First-principles data

[MACE-MPA-0 (machine-learned potential)] VCr2 (Fd-3m): formation energy from the elements = 0.05 eV per atom
[LDA] HfGeO4 (I4_1/amd, no. 141) (remark: doubtful: it includes the strain energy of another functional's geometry): formation energy from the elements = -2.92 eV per atom
[PBEsol] ZnNaCsO2 (C2/c, no. 15): wavenumber of the lowest-lying optical phonon at the Brillouin zone centre (negative if imaginary) = 50.29 1/cm, direction-averaged optical dielectric constant = 3.848, orientationally averaged refractive index in the long-wavelength limit = 1.962
[r2SCAN] ordered Zn0.75Hg0.25S0.25Se0.25Te0.5 (Cm, no. 8): electron effective mass m* = 0.10 m_0
[PET-OMAD-S (machine-learned potential)] TiGeO4 (Cmmm, no. 65): bulk modulus = 220 GPa
[PBEsol] InYN2 (P3m1, no. 156): electron effective mass m* = 0.12 m_0
[optPBE-vdW] BaAuSi (Pmma) (remark: doubtful: it includes the strain energy of another functional's geometry): formation energy from the elements = -0.61 eV per atom
[optB86b-vdW] ZnY3Mg2 (P-3m1, no. 164): formation energy from the elements = -0.17 eV per atom
[rev-vdW-DF2] Pt8NiPd (P4/m), +1.6% biaxial strain in the (001) plane: magnetization M = 0.16 μB/atom
[PBEsol] SnCr2MgO6 (R3, no. 146), on the lattice of MnCr2SnO6: wavenumber of the lowest-lying optical phonon at the Brillouin zone centre (negative if imaginary) = 187.2 1/cm
[optB88-vdW] SnNi (P6_3/mmc, no. 194): V/N = 17.7 Å^3/atom [experimental value: volume 18.18 Å³/atom (diffraction)]
[WC] ordered Ta0.5Nb0.5CoSi (P-4m2, no. 115), -0.75% biaxial strain in the (001) plane: V/N = 14.4 Å^3/atom
[PBEsol] ZnPt4Ag3 (I4/mmm, no. 139): C33 = 230.2 GPa, C44 = 72.20 GPa, Poisson's ratio (Voigt–Reuss–Hill average) = 0.374, v_L (polycrystal) = 4.090 km s⁻¹, isotropic aggregate V_S = 1.835 km s⁻¹, Debye temperature from elastic wave velocities = 248.1 K
[r2SCAN+rVV10] CuW2 (P-3m1, no. 164): electronic DOS in a window of about ±0.2 eV centered on the Fermi energy = 0.640 states/eV per atom, mean Fermi velocity ⟨v_F⟩ = 4.398 10⁵ m/s
[WC] Nb3V2N5 (P-6m2, no. 187) (remark: doubtful: it includes the strain energy of another functional's geometry): formation energy from the elements = -1.51 eV per atom
[MACE-MPA-0+D3(BJ) (machine-learned potential)] BaB2HfO6 (R-3): V/N = 13.1 Å^3/atom [experimental value: BaB2HfO6 (R3c): volume 13.00 Å³/atom (295 K, diffraction)]
[SevenNet-0 (machine-learned potential)] CuTiZr2 (P4/mmm, no. 123) (remark: doubtful: it relaxed to a cell whose proportions differ from the given one's by over 8%): formation energy from the elements = -0.08 eV per atom
[PET-MAD-S 1.6 (machine-learned potential)] ordered Mg0.2Cd0.4Zn0.4Se (I-4m2, no. 119): Voigt–Reuss–Hill shear modulus = 20.36 GPa, Young's modulus (Voigt–Reuss–Hill average) = 54.10 GPa, C11 = 84.54 GPa, C12 = 26.81 GPa, C13 = 44.74 GPa, C33 = 71.96 GPa
[HSE06] YbNa2Cl4 (I4/mmm, no. 139): calculated energy band gap = 1.97 eV
[r2SCAN+SOC] B19 AuTi martensite, +0.5% biaxial strain in the (001) plane: magnetization M = 0.57 μB/atom
[AM05] RbK3N4F2 (Cm), at 10 GPa: calculated energy band gap = 0.00 eV
[PBEsol] O3-NaCoO2 (R-3m): V/N = 9.3 Å^3/atom
[r2SCAN] ZnCu2Cl4 (P-42m, no. 111): lattice parameter along the a axis = 5.352 Å, lattice constant c = 5.243 Å, ρ = 3.696 g/cm3, mean NN distance = 2.294 Å
[r2SCAN] V2HfC2N (P3m1, no. 156): formation energy from the elements = -0.96 eV per atom
[PBEsol] ScNi2P2 (I4/mmm): wavenumber of the lowest-lying optical phonon at the Brillouin zone centre (negative if imaginary) = 151.4 1/cm, ρ_ph(300 K) in the ab plane = 18.56 μΩ cm, phonon-limited resistivity along the c axis at 300 K = 12.94 μΩ cm, EPC constant λ = 0.230, electron MFP at 300 K = 10.69 nm
[MACE-MPA-0+D3(BJ) (machine-learned potential)] Mg2GeO4 (Fd-3m): V/N = 10.3 Å^3/atom [experimental value: volume 10.01 Å³/atom (diffraction)]
[SevenNet-0 (machine-learned potential)] YZr2N3 (I4/mmm), -0.5% biaxial strain in the (001) plane (remark: without LO-TO splitting): highest Γ-point phonon frequency = 458 1/cm
[r2SCAN+D3(BJ)] Te4As3PSe2 (Cm): ρ = 5.884 g/cm3, mean NN distance = 2.696 Å, lattice parameter along the a axis = 19.75 Å, b = 3.912 Å, lattice constant c = 6.797 Å, β (conventional cell) = 96.70 degrees
[HSE06] ZrMgBaSe4 (P4/nbm, no. 125), +0.8% biaxial strain in the (001) plane: wavenumber of the lowest-lying optical phonon at the Brillouin zone centre (negative if imaginary) = 36.24 1/cm
[optB86b-vdW] C54 TiGe2, +1% biaxial strain in the (001) plane: V/N = 16.4 Å^3/atom [experimental value: unstrained TiGe2 (Fddd): volume 15.97 Å³/atom (diffraction)]
[r2SCAN+rVV10] Sr2H4SeS3 (Cm, no. 8): calculated minimum direct band gap = 3.781 eV
[HSE06] AlB3P2Sb2 (Cmm2, no. 35), at 6 GPa (remark: doubtful): calculated minimum direct band gap = 0.348 eV